PBE+D3(BJ) gives InGa3TeSe3 (P3m1) a unit-cell edge length a of 3.906 Å, a unit-cell edge length c of 16.31 Å, a ρ of 5.304 g/cm^3, an average nearest-neighbor distance of 2.547 Å, a smallest first-neighbour distance of selenium of 2.518 Å and a longest Se bond length in the first coordination shell of 2.522 Å. PBE+D3(BJ) predicts that 1T-NbSe2 (-1% biaxial strain parallel to (0001)) has a unit-cell edge length a of 3.392 Å, a unit-cell edge length c of 6.140 Å, a ρ of 6.807 g/cm^3, an average nearest-neighbor distance of 2.591 Å, a smallest first-neighbour distance of niobium of 2.591 Å and a longest Nb bond length in the first coordination shell of 2.591 Å. Experimentally, unstrained NbSe2 (4H) has a density of 6.46 g/cm³. Experimentally, unstrained NbSe2 (CdI2 type, P-3m1) has a = 3.53, c = 6.29 Å (listed with 1050 C). PBE+D3(BJ) predicts that ordered GaSe0.5S0.5 (P3m1, no. 156) (under uniaxial strain of -1% in the [1-100] direction) has a unit-cell edge length a of 3.669 Å, a unit-cell edge length c of 15.66 Å, a ρ of 4.528 g/cm^3, an average nearest-neighbor distance of 2.412 Å, a smallest first-neighbour distance of sulfur of 2.373 Å and a longest S bond length in the first coordination shell of 2.381 Å. GGA-PBE predicts that Mn4GaP8 (I41/a, no. 88) has a unit-cell edge length a of 12.48 Å and a unit-cell edge length c of 4.945 Å. GGA-PBE predicts that AgTlTe (Pnma, no. 62) (+1.6% biaxial strain parallel to (001)) has a unit-cell edge length a of 8.903 Å, a unit-cell edge length b of 5.013 Å, a unit-cell edge length c of 7.876 Å, a ρ of 8.312 g/cm^3, an average nearest-neighbor distance of 3.021 Å and a smallest first-neighbour distance of silver of 2.834 Å. In experiments on AgTlTe (Pnma), a = 8.754, b = 4.854, c = 7.75 Å (diffraction, on the paper's own axes). GGA-PBEsol gives ordered Mg0.25Zn0.75S (P3m1, no. 156) (+2% biaxial strain parallel to (0001)) a unit-cell edge length a of 3.908 Å, a unit-cell edge length c of 12.43 Å, a ρ of 3.522 g/cm^3, an average nearest-neighbor distance of 2.345 Å, a smallest first-neighbour distance of sulfur of 2.326 Å and a longest S bond length in the first coordination shell of 2.459 Å. GGA-PBEsol gives CoPtNi (Imm2) (+0.75% uniaxial strain along [100]) a unit-cell edge length a of 2.641 Å, a unit-cell edge length b of 3.559 Å, a unit-cell edge length c of 7.751 Å, a ρ of 14.25 g/cm^3, an average nearest-neighbor distance of 2.531 Å and a smallest first-neighbour distance of nickel of 2.528 Å. DFT-LDA predicts that a sheet of TaSnSe4 has a unit-cell edge length a of 3.558 Å, a unit-cell edge length b of 6.719 Å, an average nearest-neighbor distance of 2.593 Å and a thickness d from the bottommost to the topmost atom of 3.113 Å.